Simulation summary

- B19 WIr: DFT (PBE) density of states within about 0.2 eV of the Fermi energy 0.624 states/eV per atom, mean Fermi speed 5.724 10⁵ m/s
- YAl2 (Fd-3m): optB88-vdW calculated bandgap energy 0.0 eV; vs measured: band gap 0 eV (a metal, no gap)